First-principles data

AM05 predicts that TiV2NbO8 (space group No. 35) (uniaxial strain ∥ [001]: -1%) has a density of states within about 0.4 eV of the Fermi energy of 0.405 states/eV per atom, a spin polarization ratio near the Fermi energy of 75.53 % and a largest on-site spin moment of 1.342 Bohr magnetons.

PBE gives InAlN2 (space group No. 156) (remark: doubtful: it includes the strain energy of another functional's geometry) an E_form of -0.50 eV atom⁻¹.

PBEsol gives BaSi (space group No. 63) (at a pressure of 1.5 GPa) (remark: without LO-TO splitting) a highest phonon wavenumber at q = 0 (without LO–TO splitting) of 365 cm-1.

PBEsol gives ScRuFe2O6 (space group R3) a cell volume per atom of 10.4 Å^3/atom.

HSE06@PBE gives a sheet of Ge2SSe (+2% biaxial strain in its plane) a calculated direct band gap of 1.695 eV.

LDA predicts that cubic ZnS ((001) biaxial strain, ε = -2.4%) has a cell volume per atom of 18.2 Å^3/atom. In the lab, unstrained ZnS (F-43m) shows a volume of 20.51 Å³/atom (diffraction).

PBE predicts that FePtNi2 (space group No. 10) has a ρ_calc of 12.16 g cm⁻³, an average nearest-neighbor distance ⟨dNN⟩ of 2.591 angstrom, an a of 4.456 angstrom, a cell parameter along the b axis of 2.658 angstrom, a c-axis length of 4.496 angstrom and a cell angle beta (conventional cell) of 109.3 degrees.

HSEsol gives a sheet of BiSbSeTe2 (+1% biaxial strain in its plane) a calculated band gap of 0.97 eV.

PBEsol gives delta-AuSn (space group No. 194) (at a pressure of 2 GPa) a cell volume per atom of 22.1 Å^3/atom. Experimentally, AuSn (P63/mmc) at ambient pressure has a volume of 22.35 Å³/atom (diffraction).

PBE predicts that alpha-CaH2 (strained +2.25% in shear between [001] and [100]) has a strain energy Es of 0.663 meV per atom and a τ of 0.796 GPa.

PBE predicts that InB3N4 (space group No. 187) (remark: doubtful: the gap is so narrow that the bands may be inverted) has an effective mass of electrons of 0.22 m_0.

PBE predicts that Ga5AlN6 (space group No. 157) has an effective mass of electrons of 0.19 m_0.